With GGA-PBEsol, we obtain for Ti2TaCN2 [Imm2] a vL (polycrystal) of 8.049 km s⁻¹, an aggregate shear-wave velocity VS of 4.770 km s⁻¹ and a Debye temperature (elastic) of 732.1 K.
With r²SCAN, we obtain for ordered MgS₀.₂₅Se₀.₇₅ [No. 221] (+0.8% uniaxial strain along [110]) (remark: without LO-TO splitting) a highest phonon wavenumber at q = 0 (without LO–TO splitting) of 241 cm^-1.
Calculations on Li2Hg2PSb [R3m] with HSE yield a volume of 21.8 Å³/atom.
Calculations on NaLaHfO₄ [No. 129] with r²SCAN yield a frequency of the lowest Γ-point optical mode (negative values denote imaginary frequencies) of -69.54 cm^-1, an average electronic part of the relative permittivity of 3.702, a long-wavelength index of refraction (isotropic average) of 1.924 and a refractive index difference ne − no of -0.036.
With CAM-B3LYP, we obtain for LiLuC₂O₆ [No. 148] (+2.4% uniaxial strain along [0001], other dimensions held) a computed minimum direct band gap of 10.49 eV.
With BEEF-vdW, we obtain for AgIn5 [P-62m] a volume of 26.9 Å³/atom.
With r²SCAN, we obtain for TaWC [No. 8] a mean bond length between the W site and its 3 nearest neighbours of 2.129 angstrom.
Calculations on InGaBAlP₄ [No. 6] with HSE12s yield a volume of 19.2 Å³/atom.
Calculations on Sn₂PtS₄Se₂ [No. 12] (-1% biaxial strain in the (100) plane) with HSE06+D3(BJ) yield a computed band gap Eg of 1.22 eV.
With LDA, we obtain for rhombohedral BaBiO₃ (+1.6% uniaxial strain along [0001]) an electronic density of states near the Fermi level (within about 0.2 eV) of 0.079 states/eV per atom, a strain energy Es of 1.450 meV/atom and a σ (uniaxial, tension positive) of 1.947 GPa.
With r²SCAN, we obtain for ordered Na₀.₅Li₀.₅InSe₂ [No. 82] a frequency of the lowest Γ-point optical mode (negative values denote imaginary frequencies) of 57.09 cm^-1, an average electronic part of the relative permittivity of 5.027, a long-wavelength index of refraction (isotropic average) of 2.242 and a refractive index difference ne − no of 0.077.
Calculations on Y₂Ag₃ [No. 139] (on the lattice of Sc2Ag3) with HISS yield an electronic density of states near the Fermi level (within about 0.2 eV) of 0.445 states/eV per atom.
With GGA-PBEsol, we obtain for CaAuSi₂ [No. 194] an electronic density of states near the Fermi level (within about 0.2 eV) of 0.315 states/eV per atom.
In experiments on IrPS (pyrite type), the density is 9.4 g/cm³ (298 K, X-ray density). Calculations on IrPS [No. 31] with r²SCAN yield a mass density of 9.015 g/cm3, an average distance from each atom to its closest neighbor of 2.237 angstrom, a cell parameter a of 3.614 angstrom, a unit cell dimension b of 4.590 angstrom, a unit-cell edge length c of 5.668 angstrom and a mean bond length between the S site and its 4 nearest neighbours of 2.360 angstrom.
Calculations on Na2Zn2PAs [P-6m2] with GGA-PBEsol yield a compression modulus of 41 GPa.
Calculations on PtSiS [No. 29] with AM05 yield an enthalpy of formation of -0.75 eV per atom.
Calculations on BeAg2TiSe4 [I-42m] with PBEsol+U yield a reciprocal of the direction-averaged inverse hole effective mass of 2.151 m0.
Calculations on Mo₂RhC [No. 194] with GGA-PBEsol yield a volume of 12.7 Å³/atom.
With B1WC, we obtain for Pb₃HgS₂Te₂ [No. 156] a volume of 35.3 Å³/atom.
With HSE06+BSE, we obtain for BClBrI [No. 11] an EB of the lowest-lying direct exciton of 2.571 eV and a lowest optically allowed excitonic transition energy of 3.164 eV.
Calculations on HfMoS₄ [No. 6] with rVV10 (remark: without LO-TO splitting) yield a highest phonon wavenumber at q = 0 (without LO–TO splitting) of 374 cm^-1.
Calculations on BaN2 [C2/c] (on the lattice of RaN2) with HSE yield an electronic density of states near the Fermi level (within about 0.2 eV) of 0.418 states/eV per atom.
Calculations on Cs3Rb3ZnHg2Te3 [Imm2] with r²SCAN yield an average electronic part of the relative permittivity of 5.560 and a long-wavelength index of refraction (isotropic average) of 2.358.
Experimentally, GaAl2N3 (alloy, P63mc) has a refractive index of 2.211 (film, along c, prism coupling at 632.8 nm). Calculations on GaAl₂N₃ [No. 44] (at 5 GPa) with HSE06+BSE yield a BSE refractive index at 589 nm of 2.273.
With rVV10, we obtain for HfZrTiTe₆ [No. 156] (remark: without LO-TO splitting) a highest phonon wavenumber at q = 0 (without LO–TO splitting) of 233 cm^-1.
With LDA, we obtain for Na₂LaBiSeS₃ [No. 6] (remark: doubtful: it includes the strain energy of another functional's geometry) an enthalpy of formation of -1.33 eV per atom.
Calculations on Nb₂BSb [No. 194] with MS-PBEl yield an enthalpy of formation of -0.50 eV per atom.
With LDA, we obtain for InAlSe₂Te [No. 8] (remark: doubtful: it includes the strain energy of another functional's geometry) an enthalpy of formation of -0.48 eV per atom.
With LAK, we obtain for NiAs-type SnCu [No. 194] (-1.2% biaxial strain in the (10-10) plane) an electronic density of states near the Fermi level (within about 0.2 eV) of 0.305 states/eV per atom and a Fermi-surface average of vF of 11.86 10⁵ m/s.
With r2SCAN+SOC, we obtain for CaLaZn [I4mm] an enthalpy of formation of -0.19 eV per atom.
Calculations on Mo₆PtGa [No. 200] with HSE yield a computed band gap Eg of 0.00 eV.
In the lab, Mn3Ge (I4/mmm) shows an ordered moment of 1.7 μB (D0_22, for Mn, 298 K, composition Mn3.4Ge, site II, alternative solution). With WC, we obtain for D022 Mn₃Ge (remark: not the ground state) an electronic density of states near the Fermi level (within about 0.2 eV) of 0.725 states/eV per atom, a Fermi-surface average of vF of 2.453 10⁵ m/s, a spin polarization near the Fermi level of -15.05 % and a largest atomic spin magnetic moment of 2.041 μ_B.